[PBE+D3(BJ)] indium monotelluride, ultrathin sheet, two layers, parallel, Te over Te: lattice constant a = 4.289 Å, mean nearest-neighbour (NN) spacing = 2.815 Å, thickness between the outermost atoms = 15.24 Å, center-to-center interlayer distance = 9.636 Å
[AM05] PdPtAu2 (space group P-6m2), 3 + 3 superlattice (remark: doubtful): average DOS within approximately ±0.4 eV of the Fermi level = 0.615 states/eV per atom
[GW (G₀W₀@PBE)] lanthanum gallate (space group Pm-3m, No. 221): calculated band gap = 4.6 eV; vs measured: LaGaO3 (Pnma): band gap 4.4 eV
[DFT-LDA] HfZrTi2Si2Ge2 (space group Pm, No. 6), 1 + 1 superlattice: volume = 16 A^3/atom
[r²SCAN] MnPtTeSe (space group Pmma), 1 + 1 superlattice (remark: not the ground state; doubtful: it includes the strain energy of another functional's geometry): ΔHf = -0.3 eV per atom
[MACE-MPA-0 (machine-learned potential)] Si6GeCSn4 (space group Pc), 2 + 2 superlattice: ΔHf = 0.2 eV per atom
[rev-vdW-DF2] tantalum disulfide, ultrathin sheet, two layers, turned 180°, S over S: average DOS within approximately ±0.2 eV of the Fermi level = 0.514 states/eV per atom, bilayer binding energy = 0.279 J/m2
[GGA-PBEsol] PdAuCu2Sn4 (space group P2/m, No. 10), 1 + 1 superlattice: average DOS within approximately ±0.4 eV of the Fermi level = 0.361 states/eV per atom
[PET-MAD-S 1.6 (machine-learned potential)] A15 Mo3Ir: volume = 15 A^3/atom
[SevenNet-l3i5 (machine-learned potential)] Pb2HfZrO6 (space group P4mm, No. 99), 1 + 1 superlattice: ΔHf = -2.5 eV per atom
[RPBE] Ge2SnSiO8 (space group P1), 2 + 2 superlattice: ΔHf = -1.5 eV per atom
[r²SCAN] Rb2Li2SeS (space group P2_1/m, No. 11), 2 + 2 superlattice: hole effective mass (harmonic mean over directions) = 1.113 m₀
[PET-OMat-S+D3(BJ) (machine-learned potential)] NaInSe2 (space group I-42d, No. 122): volume = 29 A^3/atom; vs measured: NaInSe2 (R-3m): volume 23.79 Å³/atom (diffraction)
[PBE+rVV10L] PdBrCl (space group Cc), 1 + 1 superlattice: hole effective mass (harmonic mean over directions) = 1.837 m₀
[PBE+D3] In2AlGaN4 (space group Pm, No. 6), 2 + 2 superlattice: calculated band gap = 0.8 eV
[PET-MAD-S 1.6 (machine-learned potential)] InGaAl2AsP2Sb (space group Pm, No. 6), 1 + 1 superlattice: volume = 24 A^3/atom
[GGA-PBEsol] Al2PAs (space group P-4m2): hole effective mass (harmonic mean over directions) = 0.286 m₀
[GGA-PBEsol] Cd4S2TeSe (space group I-42m, No. 121): effective mass of electrons = 0.07 m₀
[GGA-PBEsol] AlInB2N4 (space group P3m1, No. 156), 1 + 1 superlattice: ρ_calc = 4.933 g/cm³, mean nearest-neighbour (NN) spacing = 1.672 Å, lattice constant a = 2.938 Å, unit-cell parameter c = 9.885 Å, average distance from Al to its 4 nearest neighbors = 1.851 Å, average distance from In to its 4 nearest neighbors = 2.060 Å
[GGA-PBE] Co4Mn2TiSb (space group P4/nmm, No. 129), 2 + 2 superlattice: volume = 13 A^3/atom
[GGA-PBE] InAlNAs (space group Pmm2, No. 25): average DOS within approximately ±0.4 eV of the Fermi level = 0.261 states/eV per atom
[MACE-MPA-0 (machine-learned potential)] Cu2ScAlO4 (space group P-3m1, No. 164), 1 + 1 superlattice: θD^el = 479.6 K
[GGA-PBE] cubic perovskite lanthanum scandate: effective mass of electrons = 0.88 m₀
[DFT-LDA] Cd3HgSe2Te2 (space group P3m1) (remark: doubtful): VRH shear modulus G = 12.93 GPa, modulus of elasticity (Hill average) = 35.69 GPa, elastic stiffness c11 = 66.20 GPa, elastic stiffness c12 = 45.81 GPa, elastic stiffness c13 = 34.90 GPa, elastic stiffness c33 = 82.21 GPa